Simulation summary

| Crystal | Symmetry | Case | Method | Remark | Result | experiment |
|---|---|---|---|---|---|---|
| L12 GaFe3 | - | - | PBEsol+DMFT | - | largest long-lived d-shell local moment in the paramagnetic state 1.772 μ_B; highest instantaneous on-site magnetic moment of the d electrons 2.322 μ_B | - |
| A15 Mo | - | (001) slab, 10.6 Å film | DFT-LDA | doubtful: it includes the strain energy of another functional's geometry | surface energy per unit area 3.29 J/m2 | Mo (Im-3m): mean surface energy = 3 J/m² |
| Al5Ba3 | P63/mmc, No. 194 | V_Ba^{0} center (14-fold site), 32-atom cell | r2SCAN+D3(BJ) | - | near-Fermi-level density of states (DOS, window half-width ≈ 0.4 eV) 0.470 states/eV per atom | - |
| ZnCN2 | R-3m, No. 166 | - | HSE | - | mean atomic volume 10.8 Å3/atom | ZnCN2 (I-42d): volume = 13.16 Å³/atom (293 K, diffraction) |
| Zn2AgSc | F-43m, No. 216 | Pd_Ag center, 1 in 8 | SG4 | - | near-Fermi-level density of states (DOS, window half-width ≈ 0.4 eV) 0.444 states/eV per atom | - |
| TaNbN2 | P3m1 | - | r2SCAN-L | doubtful: it includes the strain energy of another functional's geometry | formation energy from the elements -1.24 eV atom⁻¹ | - |
| delafossite CuScO2 | R-3m, No. 166 | Ge_O center, 1 in 14 | r2SCANh | - | theoretical max. energy gap near E_F 1.396 eV; theoretical electronic gap between occupied and empty levels 0.486 eV | undoped CuScO2 (3-layer polytype, R-3m): optical gap = 3.88 eV (powder, UV-vis absorption spectra) |
| AlAg4Ti | Cmmm, No. 65 | - | OFR2 | doubtful: it includes the strain energy of another functional's geometry | formation energy from the elements -0.04 eV atom⁻¹ | - |